First-principles data

Task: estimate the r2SCAN result for Mo5GeB2 (space group I4/mcm, no. 140).
Answer: phonon-limited resistivity at 300 K along the best direction in r2SCAN 37.27 μΩ cm, ratio of the highest to the lowest resistivity by direction in r2SCAN 1.13, phonon-limited resistivity at 77 K by Ziman's formula in r2SCAN 5.40 μΩ cm, rise of the phonon-limited resistivity with temperature at 300 K in r2SCAN 0.379 % per K, Drude lifetime of the electrons at 300 K in r2SCAN 5.2 fs and plasma energy in r2SCAN 4.84 eV

Q: What does r2SCAN give for Mg2HfB6 (space group Cmmm, no. 65)?
A: The phonon-limited resistivity at 300 K along the best direction in r2SCAN is 6.87 μΩ cm.

Q: What does r2SCAN give for HfAl2Ge (space group I4/mmm, no. 139)?
A: The phonon-limited resistivity at 300 K along the best direction in r2SCAN is 16.16 μΩ cm, the ratio of the highest to the lowest resistivity by direction in r2SCAN is 1.46, the phonon-limited resistivity at 77 K by Ziman's formula in r2SCAN is 3.20 μΩ cm, the rise of the phonon-limited resistivity with temperature at 300 K in r2SCAN is 0.366 % per K, the Drude lifetime of the electrons at 300 K is 9.4 fs and the plasma energy in r2SCAN is 5.05 eV.

Task: estimate the r2SCAN result for IrGe (space group Pnma, no. 62).
Answer: phonon-limited resistivity at 300 K along the best direction in r2SCAN 21.01 μΩ cm, ratio of the highest to the lowest resistivity by direction in r2SCAN 3.52, phonon-limited resistivity at 77 K by Ziman's formula in r2SCAN 6.94 μΩ cm, rise of the phonon-limited resistivity with temperature at 300 K in r2SCAN 0.348 % per K, Drude lifetime of the electrons at 300 K in r2SCAN 5.5 fs and plasma energy in r2SCAN 5.09 eV

Task: estimate the r2SCAN result for MgTi5N6 (space group C2/m, no. 12).
Answer: phonon-limited resistivity at 300 K along the best direction in r2SCAN 19.12 μΩ cm, ratio of the highest to the lowest resistivity by direction in r2SCAN 1.92, phonon-limited resistivity at 77 K by Ziman's formula in r2SCAN 1.68 μΩ cm, rise of the phonon-limited resistivity with temperature at 300 K 0.457 % per K, Drude lifetime of the electrons at 300 K in r2SCAN 7.1 fs and plasma energy in r2SCAN 5.18 eV

Q: What does r2SCAN give for Nb2MoSe (space group P4/nmm, no. 129)?
A: The phonon-limited resistivity at 300 K along the best direction in r2SCAN is 58.12 μΩ cm, the ratio of the highest to the lowest resistivity by direction in r2SCAN is 5.61, the phonon-limited resistivity at 77 K by Ziman's formula in r2SCAN is 12.55 μΩ cm, the rise of the phonon-limited resistivity with temperature at 300 K in r2SCAN is 0.362 % per K, the Drude lifetime of the electrons at 300 K in r2SCAN is 6.8 fs and the plasma energy in r2SCAN is 3.01 eV.

Q: What does r2SCAN give for Nb2Ge (space group Fddd, no. 70)?
A: The phonon-limited resistivity at 300 K along the best direction in r2SCAN is 60.66 μΩ cm, the ratio of the highest to the lowest resistivity by direction in r2SCAN is 2.31, the phonon-limited resistivity at 77 K by Ziman's formula in r2SCAN is 14.56 μΩ cm, the rise of the phonon-limited resistivity with temperature at 300 K in r2SCAN is 0.356 % per K, the Drude lifetime of the electrons at 300 K in r2SCAN is 5.2 fs and the plasma energy in r2SCAN is 3.33 eV.

Task: estimate the r2SCAN result for Hf3NiGe3 (space group C2/m, no. 12).
Answer: phonon-limited resistivity at 300 K along the best direction in r2SCAN 61.90 μΩ cm

Q: What does r2SCAN give for Lu3GaSe2 (space group I4/mmm)?
A: The phonon-limited resistivity at 300 K along the best direction in r2SCAN is 27.59 μΩ cm, the ratio of the highest to the lowest resistivity by direction in r2SCAN is 1.93, the phonon-limited resistivity at 77 K by Ziman's formula in r2SCAN is 6.21 μΩ cm, the rise of the phonon-limited resistivity with temperature at 300 K in r2SCAN is 0.351 % per K, the Drude lifetime of the electrons at 300 K in r2SCAN is 12.8 fs and the plasma energy in r2SCAN is 3.41 eV.

Task: estimate the r2SCAN result for Dy3GaSn4 (space group P-6, no. 174).
Answer: phonon-limited resistivity at 300 K along the best direction in r2SCAN 32.79 μΩ cm, ratio of the highest to the lowest resistivity by direction in r2SCAN 1.00, phonon-limited resistivity at 77 K by Ziman's formula in r2SCAN 6.58 μΩ cm, rise of the phonon-limited resistivity with temperature at 300 K in r2SCAN 0.346 % per K, Drude lifetime of the electrons at 300 K in r2SCAN 14.4 fs and plasma energy in r2SCAN 3.22 eV

Q: What does r2SCAN give for ScMg2AlB8 (space group P6/mmm, no. 191)?
A: The phonon-limited resistivity at 300 K along the best direction in r2SCAN is 6.67 μΩ cm, the ratio of the highest to the lowest resistivity by direction in r2SCAN is 3.49, the phonon-limited resistivity at 77 K by Ziman's formula in r2SCAN is 0.24 μΩ cm, the rise of the phonon-limited resistivity with temperature at 300 K is 0.580 % per K, the Drude lifetime of the electrons at 300 K in r2SCAN is 24.0 fs and the plasma energy in r2SCAN is 4.83 eV.

Task: estimate the r2SCAN result for HoCo3B2 (space group P6/mmm, no. 191).
Answer: phonon-limited resistivity at 300 K along the best direction in r2SCAN 6.98 μΩ cm, ratio of the highest to the lowest resistivity by direction in r2SCAN 8.21, phonon-limited resistivity at 77 K by Ziman's formula in r2SCAN 1.95 μΩ cm, rise of the phonon-limited resistivity with temperature at 300 K in r2SCAN 0.411 % per K, Drude lifetime of the electrons at 300 K in r2SCAN 15.0 fs and plasma energy in r2SCAN 4.39 eV

Task: estimate the r2SCAN result for DySc2Ru2Ir (space group P4/mmm).
Answer: phonon-limited resistivity at 300 K along the best direction in r2SCAN 5.32 μΩ cm, ratio of the highest to the lowest resistivity by direction in r2SCAN 1.06, phonon-limited resistivity at 77 K by Ziman's formula 0.91 μΩ cm, rise of the phonon-limited resistivity with temperature at 300 K in r2SCAN 0.360 % per K, Drude lifetime of the electrons at 300 K in r2SCAN 24.4 fs and plasma energy in r2SCAN 6.03 eV

Q: What does r2SCAN give for rock salt hafnium nitride?
A: The phonon-limited resistivity at 300 K along the best direction in r2SCAN is 15.64 μΩ cm, the ratio of the highest to the lowest resistivity by direction in r2SCAN is 1.00, the phonon-limited resistivity at 77 K by Ziman's formula in r2SCAN is 2.25 μΩ cm, the rise of the phonon-limited resistivity with temperature at 300 K in r2SCAN is 0.399 % per K, the Drude lifetime of the electrons at 300 K in r2SCAN is 3.6 fs and the plasma energy in r2SCAN is 9.32 eV.
In experiments on HfN (Fm-3m), the plasma energy is 8.01 eV (film, 295 K, Drude-Lorentz fit to published optical spectra).

Task: estimate the r2SCAN result for CaAu2Si2 (space group I4/mmm, no. 139).
Answer: phonon-limited resistivity at 300 K along the best direction in r2SCAN 10.24 μΩ cm, ratio of the highest to the lowest resistivity by direction in r2SCAN 1.55, phonon-limited resistivity at 77 K by Ziman's formula in r2SCAN 2.41 μΩ cm, rise of the phonon-limited resistivity with temperature at 300 K in r2SCAN 0.363 % per K, Drude lifetime of the electrons at 300 K in r2SCAN 11.2 fs and plasma energy in r2SCAN 5.70 eV

Task: estimate the r2SCAN result for KMgB4 (space group P6/mmm, no. 191).
Answer: phonon-limited resistivity at 300 K along the best direction in r2SCAN 12.17 μΩ cm, ratio of the highest to the lowest resistivity by direction in r2SCAN 4.52, phonon-limited resistivity at 77 K by Ziman's formula in r2SCAN 0.33 μΩ cm, rise of the phonon-limited resistivity with temperature at 300 K in r2SCAN 0.578 % per K, Drude lifetime of the electrons at 300 K in r2SCAN 10.1 fs and plasma energy in r2SCAN 5.44 eV